| Crystal | Symmetry | Case | Method | Remark | Result | experiment |
|---|---|---|---|---|---|---|
| inverse Heusler Fe2CoGe | - | - | DFT (r2SCAN) | - | shear modulus 76 GPa; Young's modulus 201 GPa | - |
| Ba3HfO5 | P4/mmm, #123 | - | PET-MAD, harmonic, on a structure that the potential relaxed and DFT didn't | - | lowest optical phonon at Γ (negative if imaginary) by a learned potential -40 cm⁻¹; highest phonon at Γ without the LO shift by a learned potential 582 cm⁻¹; lowest phonon among the waves that double the cell (negative if imaginary) by a learned potential -41 cm⁻¹; most imaginary phonon (negative, or 0 if there is none) by a learned potential -41 cm⁻¹; top of the phonon spectrum by a learned potential 818 cm⁻¹ | - |
| MgGe2Se5 | Cc, #9 | - | r2SCAN+rVV10 | - | formation energy -0.45 eV/atom | - |
| CrB-type nickel monoboride | - | - | r2SCAN+rVV10 | - | volume 7.8 Å³/atom | volume 8.02 Å³/atom (diffraction) |
| CaNi5N4 | R-3m, #166 | - | DFT (r2SCAN) | - | density 6.04 g/cm³; energy above competing phases 245 meV/atom; cohesive energy 4.44 eV/atom; states at Fermi level 0.58 per eV per atom | - |
| TbTiTaN4 | P2_1/c, #14 | - | DFT (r2SCAN) | - | volume 11.6 Å³/atom | - |
| SrCrTiO6 | P-1, #2 | - | DFT (r2SCAN) | - | volume 13.5 Å³/atom | - |
| orthorhombic copper germanate | - | double counting: following, bands: r2scan, kelvin: 600 | r2SCAN+DMFT at 600 K, paramagnetic | - | paramagnet's largest lasting local moment along one axis by DMFT 0.86 μB; largest instantaneous local moment along one axis by DMFT 0.94 μB | - |
| Mn4Ir2Ga2C | P4/mmm, #123 | - | DFT (r2SCAN) | - | volume 13.6 Å³/atom | - |
| W2S5 | Amm2 | - | r2SCAN+rVV10 | - | volume 20.2 Å³/atom | - |
| KLiMg2Sb2 | P-3m1 | (01-12) surface | DFT (r2SCAN) | - | surface energy 0.40 J/m2 | - |
| TaNb4Mn4P4 | I4/m, #87 | double counting: fixed, bands: pbesol, kelvin: 600 | PBEsol+DMFT at 600 K with a fixed double counting, paramagnetic | - | paramagnet's gap by DMFT 0.0 eV; mass enhancement by DMFT 1.69; electronic heat capacity coefficient γ by DMFT, per formula unit 44.8 mJ/(mol K²); paramagnet's largest lasting local moment along one axis by DMFT 0.78 μB; largest instantaneous local moment along one axis by DMFT 2.16 μB | - |
| Mg5Fe3H20 | I-4 | - | the RPA on the volume (on r2SCAN's orbitals) | - | volume by the RPA 6.96 Å³ per atom | - |
| Cs2XeF6 | Cmce, #64 | (210) facet | DFT (r2SCAN) | perhaps lowered by a distortion | surface energy 0.12 J/m2 | - |
| Y2MgPdO5 | P2_1, #4 | - | DFT (r2SCAN) | - | density 5.35 g/cm³; energy above competing phases 85 meV/atom; cohesive energy 6.00 eV/atom | - |
| Mg3ScAlN4 | C2/c | - | DFT (r2SCAN) | - | volume 11.7 Å³/atom | - |
| indium phosphide | - | - | hybrid DFT (HSE06) | - | calculated least direct gap 1.42 eV | band gap 1.34 eV (298 K) |
| Fe2CuGe | P-3m1, #164 | - | DFT (r2SCAN) | - | formation energy -0.03 eV/atom | - |
| CuZnO2 | C2/m, #12 | - | r2SCAN+U | - | shear modulus 59 GPa; Young's modulus 156 GPa | - |
| HfAl4GeSb | Pm, #6 | NM calculation | DFT (r2SCAN) | - | density 5.24 g/cm³; cohesive energy 3.97 eV/atom; states at Fermi level 0.372 per eV per atom | - |
| In3O4 | R3m, #160 | - | DFT (r2SCAN) | - | density 6.20 g/cm³; energy above competing phases 101 meV/atom; cohesive energy 4.31 eV/atom | - |
| InOsO4 | P-42_1m, #113 | - | DFT (r2SCAN) | - | bulk modulus 220 GPa | - |
| GdO2 | C2/m, #12 | - | hybrid DFT (HSE06) | - | calculated band gap 5.51 eV | - |
| BaSrHfTiO6 | F-43m | - | HSEsol | - | calculated least direct gap 4.08 eV; calculated band gap with spin-orbit coupling 4.05 eV; density 7.06 g/cm³; energy above competing phases 30 meV/atom | - |
| CoGeMo2Se6 | P1 | - | r2SCAN+rVV10 | - | density 6.17 g/cm³; energy above competing phases 53 meV/atom; cohesive energy 4.26 eV/atom | - |
| AuReN2 | P6_3/mmc, #194 | - | DFT (r2SCAN) | - | formation energy -0.04 eV/atom | - |
| cesium iron pyrophosphate | P2_1/c, #14 | - | r2SCAN+U | - | formation energy -2.40 eV/atom | - |
| CaIn2TiO6 | R3, #146 | - | DFT (r2SCAN) | - | formation energy -2.55 eV/atom | - |
| HgMnS2 | C2/m, #12 | - | DFT (r2SCAN) | - | volume 21.8 Å³/atom | - |
| LaTaCuSi | Cmcm, #63 | - | DFT (r2SCAN) | - | density 8.38 g/cm³; energy above competing phases 48 meV/atom; cohesive energy 5.59 eV/atom; states at Fermi level 0.52 per eV per atom | - |
| Mn4O5(OH)3 | Cm | - | r2SCAN+U | - | volume 8.7 Å³/atom | - |
| Cu4I3Br | Pm | (10-2) surface | DFT (r2SCAN) | perhaps lowered by a distortion | surface energy 0.04 J/m2 | - |